Calculations on trigonal Cs2ZrF6 (P-3m1) with PBE yield a volume per atom of 21 A^3/atom. Experiment gives it a volume of 19.81 Å³/atom (diffraction). Calculations on PbO-type FeSe with r2SCAN+rVV10 yield a volume per atom of 21 A^3/atom. In experiments on it, the volume is 19.65 Å³/atom (293 K, diffraction). With r2SCAN, we obtain for tetragonal La2InGa2 (P4/mbm) a volume per atom of 26 A^3/atom. With r2SCAN, we obtain for tetragonal Ba4PbBi3O12 (P4/m) a volume per atom of 16 A^3/atom. With r2SCAN, we obtain for monoclinic MnAs8Te (P2_1/m) a volume per atom of 26 A^3/atom. With r2SCAN+rVV10, we obtain for orthorhombic Cs2CaCl4 (Cmcm) a volume per atom of 34 A^3/atom. Calculations on rhombohedral BaHgS2 (R-3m) with r2SCAN+rVV10 yield a volume per atom of 38 A^3/atom. Measurements on BaHgS2 (Pmc21) find a volume of 27.86 Å³/atom (296 K, diffraction). Calculations on monoclinic CsVP2S7 (C2) with r2SCAN yield a volume per atom of 26 A^3/atom. Measurements on CsVP2S7 (C2) find a volume of 24.78 Å³/atom (293 K, diffraction). Calculations on monoclinic KFeF3 (C2/m) with r2SCAN yield a volume per atom of 14 A^3/atom. Measurements on KFeF3 (Pm-3m) find a volume of 13.98 Å³/atom (diffraction). Calculations on monoclinic CrP4 (C2/c) with r2SCAN+rVV10 yield a volume per atom of 15 A^3/atom. With PBE, we obtain for triclinic CaSn2F6 (P-1) a volume per atom of 18 A^3/atom. In the lab, it shows a volume of 16.73 Å³/atom (diffraction). With r2SCAN+U, we obtain for monoclinic Ni5F12 (P2/m) a volume per atom of 11 A^3/atom. Calculations on hexagonal Cs2CaYBr6 (P-6m2) with r2SCAN+rVV10 yield a volume per atom of 35 A^3/atom. Calculations on Zn2I3Br (C2) with r2SCAN+rVV10 yield a volume per atom of 34 A^3/atom. With r2SCAN, we obtain for Mn2As2O7 (P-31m) a volume per atom of 14 A^3/atom. Experiment gives Mn2As2O7 (C2/m) a volume of 12.57 Å³/atom (295 K, diffraction). With PBE, we obtain for rhombohedral Sr3SeCl4 (R-3m) a volume per atom of 30 A^3/atom. With PBE, we obtain for D019 Co3Pt a volume per atom of 12 A^3/atom. Calculations on hexagonal LiYb2ZnSn2 (P-6m2) with r2SCAN yield a volume per atom of 23 A^3/atom. With r2SCAN, we obtain for trigonal Sr3TeS2 (P-3m1) a volume per atom of 31 A^3/atom. Calculations on tetragonal Tl2Sr2CaCu2O8 (I4/mmm) with r2SCAN yield a volume per atom of 14 A^3/atom. With r2SCAN+rVV10, we obtain for hexagonal LaHgCd (P6_3/mmc) a volume per atom of 26 A^3/atom. Calculations on monoclinic Ca(OH)2·H2O (Pm) with r2SCAN yield a volume per atom of 9 A^3/atom. Calculations on BeO (Fm-3m) with r2SCAN yield a volume per atom of 6 A^3/atom. When BeO (P63mc) is measured, the volume is 6.90 Å³/atom (diffraction). Calculations on hexagonal PaTcP (P6_3/mmc) with r2SCAN+rVV10 yield a volume per atom of 18 A^3/atom. With r2SCAN+rVV10, we obtain for orthorhombic CaPdBi (Pnma) a volume per atom of 24 A^3/atom. With r2SCAN, we obtain for hexagonal Nb2NH (P6_3/mmc) a volume per atom of 10 A^3/atom. Calculations on tetragonal KNi2Ge2 (I4/mmm) (spin-unpolarized) with r2SCAN+rVV10 yield a volume per atom of 20 A^3/atom. With r2SCAN, we obtain for orthorhombic LiAl(CN2)2 (Pnnm) a volume per atom of 10 A^3/atom. With r2SCAN+U, we obtain for monoclinic AlCrO3 (P2_1/m) a volume per atom of 11 A^3/atom. Calculations on antifluorite K2S with HSEsol yield a volume per atom of 33 A^3/atom. Experimentally, it has a volume of 33.65 Å³/atom (diffraction). With r2SCAN, we obtain for orthorhombic LiFeTiO4 (Imma) a volume per atom of 10 A^3/atom. Calculations on rhombohedral CrVS3 (R-3) with r2SCAN+rVV10 yield a volume per atom of 17 A^3/atom.